Calculated properties

With Boltzmann equation in r2SCAN, we obtain for N6Sc5Y (C2/m, no. 12) a lattice thermal conductivity anisotropy ratio κ_max/κ_min at 300 K (BTE, r2SCAN) of 1.07, a lowest directional κL at 300 K (r2SCAN, phonon BTE) of 13.89 W/(m·K), a mean fractional phonon linewidth at T = 300 K from r²SCAN Boltzmann transport calculations of 1.70 %, a directionally averaged lattice thermal conductivity κL at 300 K from the r2SCAN phonon BTE of 14.36 W/(m·K) and an isotropically averaged lattice contribution to the thermal conductivity for a crystallite size of 50 nm at 300 K (DFT, r2SCAN) of 7.1 W/(m·K).
Calculations on As2Be3SiTe2 (I-42d, no. 122) with Boltzmann equation in r2SCAN+rVV10 yield a lattice thermal conductivity anisotropy ratio κ_max/κ_min at 300 K (BTE, r2SCAN) of 1.20, a lowest directional κL at 300 K (r2SCAN, phonon BTE) of 22.68 W/(m·K), a mean fractional phonon linewidth at T = 300 K from r²SCAN Boltzmann transport calculations of 0.22 % and an average lattice thermal conductivity at 300 K (r2SCAN+rVV10) of 25.7 W/(m·K).
With Boltzmann equation in r2SCAN, we obtain for Gd5Ru2O12 (C2/m) (remark: without scattering by spins) a lattice thermal conductivity anisotropy ratio κ_max/κ_min at 300 K (BTE, r2SCAN) of 1.42, a lowest directional κL at 300 K (r2SCAN, phonon BTE) of 8.10 W/(m·K) and a mean phonon thermal conductivity at 300 K calculated with the r2SCAN functional of 9.5 W/(m·K).
Calculations on CrH2O4V (Pmn21, no. 31) with Boltzmann equation in r2SCAN+rVV10 (remark: without scattering by spins) yield a lattice thermal conductivity anisotropy ratio κ_max/κ_min at 300 K (BTE, r2SCAN) of 1.73, a lattice thermal conductivity along the least conductive direction at 300 K (dispersion-corrected r2SCAN) of 11.64 W/(m·K) and a directionally averaged lattice thermal conductivity κL at 300 K from the r2SCAN phonon BTE of 15.30 W/(m·K).
With Boltzmann equation in r2SCAN, we obtain for CrMnSiV2 (Cm, no. 8) (remark: without scattering by electrons or spins; metallic, and in good metals electrons carry most of the heat; the lattice part leaves out scattering by electrons, so may be too high) a lattice thermal conductivity anisotropy ratio κ_max/κ_min at 300 K (BTE, r2SCAN) of 1.27, a lowest directional κL at 300 K (r2SCAN, phonon BTE) of 27.38 W/(m·K) and a mean phonon thermal conductivity at 300 K calculated with the r2SCAN functional of 31.6 W/(m·K).
Calculations on NiSnTh (Pnma, no. 62) with Boltzmann equation in r2SCAN (remark: without scattering by electrons; metallic, and in good metals electrons carry most of the heat; the lattice part leaves out scattering by electrons, so may be too high) yield a lattice thermal conductivity anisotropy ratio κ_max/κ_min at 300 K (BTE, r2SCAN) of 1.49, a lowest directional κL at 300 K (r2SCAN, phonon BTE) of 1.20 W/(m·K) and a mean phonon thermal conductivity at 300 K calculated with the r2SCAN functional of 1.45 W/(m·K).
With Boltzmann equation in r2SCAN+rVV10, we obtain for CaSn4Te5 (P4/nmm, no. 129) a lattice thermal conductivity anisotropy ratio κ_max/κ_min at 300 K (BTE, r2SCAN) of 2.28, a lowest directional κL at 300 K (r2SCAN, phonon BTE) of 0.91 W/(m·K), a mean fractional phonon linewidth at T = 300 K from r²SCAN Boltzmann transport calculations of 4.96 % and a directionally averaged lattice thermal conductivity κL at 300 K from the r2SCAN phonon BTE of 1.68 W/(m·K).
In the lab, NiS2 (Pa-3) shows a thermal conductivity of 6.7 W/(m K) (polycrystal, 300 K, PPMS thermal transport option). With Boltzmann equation in r2SCAN, we obtain for pyrite-type NiS2 (Pa-3) (remark: without scattering by spins) a lattice thermal conductivity anisotropy ratio κ_max/κ_min at 300 K (BTE, r2SCAN) of 1.00, a lowest directional κL at 300 K (r2SCAN, phonon BTE) of 10.67 W/(m·K) and a mean phonon thermal conductivity at 300 K calculated with the r2SCAN functional of 10.67 W/(m·K).